First-principles data

Formula	Symmetry	observed	Functional	Remark	Mean atomic volume [Å3/atom]
BaCa2Zn	P4/mmm, tetragonal	-	r2SCAN	-	37.5
RbO3Cl	P2_1/m, monoclinic	RbO3Cl (R3m): volume 17.51 Å³/atom (diffraction)	vdW-DF-C09	doubtful: it relaxed to a cell whose proportions differ from the given one's by over 8%	17.4
Ca3Ga2P4	C2/c, monoclinic	-	r2SCAN	-	22.3
Ba2SiS4	Ama2	-	MACE-MPA-0 (machine-learned potential)	-	29.5
Cs2KYNb2O8	P3m1, trigonal	-	SevenNet-l3i5 (machine-learned potential)	-	20.6
SnSe	P3m1	SnSe (Fm-3m): volume 27.27 Å³/atom (diffraction)	optB88-vdW	doubtful: it relaxed to a cell whose proportions differ from the given one's by over 8%	30.8
Si13C	I-4m2, tetragonal	-	HSE06	-	18.5
InGaAt6	C2, monoclinic	-	PET-MAD-S 1.6+D3(BJ) (machine-learned potential)	-	38.8